{"formula": "cubic Mg₄Au₄Al₃Ga", "sg": "P4̄3m", "xc": "r2SCAN+rVV10", "density of states within about 0.4 eV of the Fermi level [states/eV per atom]": 0.371}
{"formula": "orthorhombic LaPt₂Cu", "sg": "Cmmm", "xc": "DFT-r2SCAN", "density of states within about 0.4 eV of the Fermi level [states/eV per atom]": 0.236, "highest zone-centre vibration of the computed cell [cm⁻¹]": 170.0}
{"formula": "monoclinic Pd₃Pt₃Ag₂", "sg": "P2/m", "xc": "DFT (LDA)", "density of states within about 0.4 eV of the Fermi level [states/eV per atom]": 1.219}
{"formula": "orthorhombic Ti₂WNi", "sg": "Immm", "xc": "HSEsol", "density of states within about 0.4 eV of the Fermi level [states/eV per atom]": 0.389}
{"formula": "monoclinic HfSnZrSe₅Te", "sg": "Cm", "xc": "rVV10", "density of states within about 0.4 eV of the Fermi level [states/eV per atom]": 0.297, "shear modulus (Hill average) [GPa]": 16.74, "Young's modulus (Hill average) [GPa]": 42.22, "highest zone-centre vibration of the computed cell [cm⁻¹]": 218.7, "energy of mixing from Hf2ZrSe5Te and Sn2ZrSe5Te in the Cm structure [meV/atom]": 16.85, "Poisson's ratio (Hill average)": 0.261}
{"formula": "orthorhombic ScTiCo₂", "sg": "Cmmm", "xc": "DFT (LDA)", "density of states within about 0.4 eV of the Fermi level [states/eV per atom]": 0.961, "largest spin moment on one atom [μB]": 0.000}
{"formula": "orthorhombic V₂Al₃Zn₃", "sg": "C222", "xc": "DFT-PBEsol", "density of states within about 0.4 eV of the Fermi level [states/eV per atom]": 0.771, "spin polarisation near the Fermi level [%]": -2.50, "shear modulus (Hill average) [GPa]": 65.64, "Young's modulus (Hill average) [GPa]": 166.5, "highest zone-centre vibration of the computed cell [cm⁻¹]": 376.9, "largest spin moment on one atom [μB]": 0.566}
{"formula": "Pt4S3Se2Te3", "sg": "P3m1", "xc": "rVV10", "remark": "doubtful", "density of states within about 0.4 eV of the Fermi level [states/eV per atom]": 0.553}
{"formula": "HfMn4Zn", "sg": "F-43m", "xc": "DFT-PBEsol", "density of states within about 0.4 eV of the Fermi level [states/eV per atom]": 1.231, "shear modulus (Hill average) [GPa]": 82.25, "Young's modulus (Hill average) [GPa]": 219.7, "elastic constant C11 [GPa]": 321.5, "elastic constant C12 [GPa]": 172.7, "elastic constant C44 [GPa]": 87.94}
{"formula": "SnSi11", "sg": "P3m1", "case": "on the lattice of GeSi11", "xc": "DFT (LDA)", "density of states within about 0.4 eV of the Fermi level [states/eV per atom]": 0.098}
{"formula": "Ga6AsP2Sb3", "sg": "C2/m", "case": "on the lattice of In6AsP2Sb3", "xc": "DFT-HSE06", "density of states within about 0.4 eV of the Fermi level [states/eV per atom]": 0.361}
{"formula": "tetragonal ScNbSi", "sg": "P4/nmm", "xc": "HSE03", "density of states within about 0.4 eV of the Fermi level [states/eV per atom]": 0.661}
{"formula": "tetragonal In₅GaS₈", "sg": "I4̄", "case": "P = 8 GPa", "xc": "DFT-HSE06", "density of states within about 0.4 eV of the Fermi level [states/eV per atom]": 0.099}
{"formula": "KBaSrLa3Ca6", "sg": "I4mm", "xc": "r2SCAN+rVV10+SOC", "density of states within about 0.4 eV of the Fermi level [states/eV per atom]": 1.334}
{"formula": "YLu3Zr2P6", "sg": "Amm2", "case": "-1.5% biaxial strain in the (010) plane", "xc": "DFT-HSE06", "density of states within about 0.4 eV of the Fermi level [states/eV per atom]": 0.212, "energy relative to the unstrained cell [meV/atom]": 8.663, "mean in-plane stress, positive in tension [GPa]": -4.787}
{"formula": "orthorhombic CaMgRh₂N₂", "sg": "Fmmm", "xc": "DFT-PBEsol", "density of states within about 0.4 eV of the Fermi level [states/eV per atom]": 0.400}
{"formula": "Nb6CN5", "sg": "P-6m2", "xc": "DFT-PBEsol", "density of states within about 0.4 eV of the Fermi level [states/eV per atom]": 0.291, "shear modulus (Hill average) [GPa]": 204.6, "Young's modulus (Hill average) [GPa]": 508.1, "elastic constant C11 [GPa]": 567.7, "elastic constant C12 [GPa]": 230.6, "elastic constant C13 [GPa]": 140.2}
{"formula": "MnP-type IrSi", "sg": "Pnma", "xc": "DFT (LDA)", "density of states within about 0.4 eV of the Fermi level [states/eV per atom]": 0.400}
{"formula": "orthorhombic MgIn₂Ru₃Ir₃Sn₃", "sg": "Imm2", "xc": "DFT-r2SCAN", "density of states within about 0.4 eV of the Fermi level [states/eV per atom]": 0.274, "highest zone-centre vibration of the computed cell [cm⁻¹]": 284.9, "energy of mixing from MgRuIrSn and InRuIrSn in the F-43m structure [meV/atom]": -26.14}
{"formula": "rhombohedral In₃Ga₂B₂Bi₇", "sg": "R3m", "xc": "DFT-PBEsol", "density of states within about 0.4 eV of the Fermi level [states/eV per atom]": 0.229}
{"formula": "tetragonal Mg₂Sc₆FeCo₃", "sg": "I4mm", "xc": "PBEsol+SOC", "density of states within about 0.4 eV of the Fermi level [states/eV per atom]": 0.733, "largest spin moment on one atom [μB]": 0.009}
{"formula": "rhombohedral Sc₂SeO", "sg": "R3̄m", "xc": "DFT-PBEsol", "density of states within about 0.4 eV of the Fermi level [states/eV per atom]": 0.323, "highest zone-centre vibration of the computed cell [cm⁻¹]": 387.6}
{"formula": "orthorhombic Cr₄Ni", "sg": "Fmmm", "xc": "DFT-HSE06", "density of states within about 0.4 eV of the Fermi level [states/eV per atom]": 0.587}
{"formula": "monoclinic Cu₁₀InSn", "sg": "C2/m", "xc": "WC", "density of states within about 0.4 eV of the Fermi level [states/eV per atom]": 0.286}
{"formula": "trigonal Sc₅FeTe₆", "sg": "P3̄1m", "xc": "PBEsol+SOC", "density of states within about 0.4 eV of the Fermi level [states/eV per atom]": 0.778, "largest spin moment on one atom [μB]": 2.622, "largest orbital moment on one atom, in size [μB]": 0.146}
{"formula": "tetragonal BaSr₂MgO", "sg": "P4/mmm", "xc": "vdW-DF", "density of states within about 0.4 eV of the Fermi level [states/eV per atom]": 0.639, "shear modulus (Hill average) [GPa]": 19.86, "Young's modulus (Hill average) [GPa]": 49.87, "highest zone-centre vibration of the computed cell [cm⁻¹]": 215.0, "Poisson's ratio (Hill average)": 0.256, "longitudinal speed of sound in a polycrystal [km/s]": 4.076}
{"formula": "cubic NiIn₂", "sg": "Fm3̄m", "xc": "MS2", "remark": "doubtful", "density of states within about 0.4 eV of the Fermi level [states/eV per atom]": 0.405}
{"formula": "Ca3Pd6Sn2Pb", "sg": "C2/m", "xc": "DFT-HSE06", "density of states within about 0.4 eV of the Fermi level [states/eV per atom]": 0.396, "highest zone-centre vibration of the computed cell [cm⁻¹]": 219.4}
{"formula": "tetragonal Ir₁₀CoNi", "sg": "I4/mmm", "xc": "DFT-PBEsol", "density of states within about 0.4 eV of the Fermi level [states/eV per atom]": 1.077, "spin polarisation near the Fermi level [%]": -9.46, "largest spin moment on one atom [μB]": 1.350}
{"formula": "hexagonal ZnTe", "sg": "P6₃/mmc", "xc": "DFT (LDA)", "density of states within about 0.4 eV of the Fermi level [states/eV per atom]": 0.333}
{"formula": "cubic FeAl", "sg": "Pm3̄m", "xc": "optB86b-vdW", "remark": "doubtful: the cell isn't fully relaxed", "density of states within about 0.4 eV of the Fermi level [states/eV per atom]": 1.190, "spin polarisation near the Fermi level [%]": -57.23, "largest spin moment on one atom [μB]": 0.689, "experimental value": "ordered moment 0 μB (for Fe)"}
{"formula": "Co3RhAs4", "sg": "Pm", "xc": "DFT-r2SCAN", "density of states within about 0.4 eV of the Fermi level [states/eV per atom]": 0.527, "highest zone-centre vibration of the computed cell [cm⁻¹]": 296.8, "energy of mixing from RhAs and CoAs in the Pnma structure [meV/atom]": 17.53}